Calculated properties

Task: estimate the DFT (r2SCAN) result for CaO3(BrO3) in P21/m.
Answer: magnetic moment per atom 0.00 μ_B/atom

Task: estimate the DFT (r2SCAN) result for KPd2Sb2 in I4/mmm.
Answer: mean atomic volume 24.6 Å^3/atom

Task: estimate the DFT (r2SCAN) result for KYTe2 in R-3m.
Answer: ρ 4.46 g cm⁻³, signed distance to the hull of all other phases (positive above) -153 meV per atom and atomisation energy per atom 4.05 eV per atom

Q: What does DFT (r2SCAN) give for Co3Zn in Pm-3m?
A: The mean atomic volume is 11.4 Å^3/atom.

Q: What does r2SCAN+U give for NiTcF6 in Pn-3?
A: The heat of formation is -2.41 eV per atom.

Task: estimate the DFT (r2SCAN) result for Mg3Hf2Ta2S8 in Cm.
Answer: incompressibility 107 GPa

Q: What does DFT (r2SCAN) give for Fe2Co in P4/nmm?
A: The magnetic moment per atom is 2.40 μ_B/atom.

Task: estimate the DFT (r2SCAN) result for ordered BSe0.2S0.8 in C2/m.
Answer: r2SCAN electronic dielectric constant 5.70

Q: What does DFT (r2SCAN) give for LaRhAl2 in Cmcm?
A: The mean atomic volume is 20.7 Å^3/atom.

Q: What does DFT (PBE) give for Sr2SiS4 in Ama2?
A: The heat of formation is -1.58 eV per atom.

Q: What does DFT (r2SCAN) give for KIrBr2F4 in C2/c?
A: The heat of formation is -1.64 eV per atom.

Q: What does DFT (PBE) give for CsI in F-43m?
A: The mean atomic volume is 83.6 Å^3/atom.
Experimentally, CsI (Pm-3m) has a volume of 47.62 Å³/atom (diffraction).

Q: What does r2SCAN+rVV10 give for Na3Y3Po2Se4 in R3m?
A: The computed band gap is 0.99 eV.

Task: estimate the r2SCAN+U result for Rb2CrCl4 in Cmce.
Answer: ρ 2.92 g cm⁻³ and signed distance to the hull of all other phases (positive above) -24 meV per atom
In experiments on Rb2CrCl4 (phase not stated), the density is 2.91 g/cm³.

Q: What does r2SCAN+U+rVV10 give for Mn2CrI6 in Pnnm?
A: The largest altermagnetic band splitting is 0.38 eV, the average altermagnetic (AM) splitting of opposite-spin bands is 0.051 eV and the stabilization energy of the best altermagnetic state over the best non-altermagnetic state is 5.0 meV per magnetic atom.

Task: estimate the DFT (r2SCAN) result for perovskite KNiF3.
Answer: heat of formation -2.64 eV per atom

Q: What does r2SCAN+U+rVV10 give for MnTeO3 in Pnma?
A: The magnetic moment per atom is 0.00 μ_B/atom.

Q: What does DFT (r2SCAN) give for V2Ru4GaAs in P4/mmm?
A: The incompressibility is 249 GPa.

Task: estimate the DFT (r2SCAN) result for InNbTe2 in P-6m2.
Answer: magnetic moment per atom 0.00 μ_B/atom

Task: estimate the DFT (r2SCAN) result for Na2HgF6 in P-1.
Answer: mean atomic volume 14.5 Å^3/atom

Task: estimate the DFT (r2SCAN) result for CuW3Se6 in Cmc21.
Answer: mean atomic volume 20.2 Å^3/atom

Task: estimate the DFT (PBE) result for LuMoCS in P6_3mc.
Answer: G 101 GPa and E-modulus 251 GPa

Task: estimate the DFT (r2SCAN) result for CsPt2O6 in Fd-3m.
Answer: computed band gap 0.00 eV

Q: What does DFT (r2SCAN) give for Cs2PdCl6 in Fm-3m?
A: The ρ is 3.54 g cm⁻³, the signed distance to the hull of all other phases (positive above) is -65 meV per atom and the atomisation energy per atom is 2.93 eV per atom.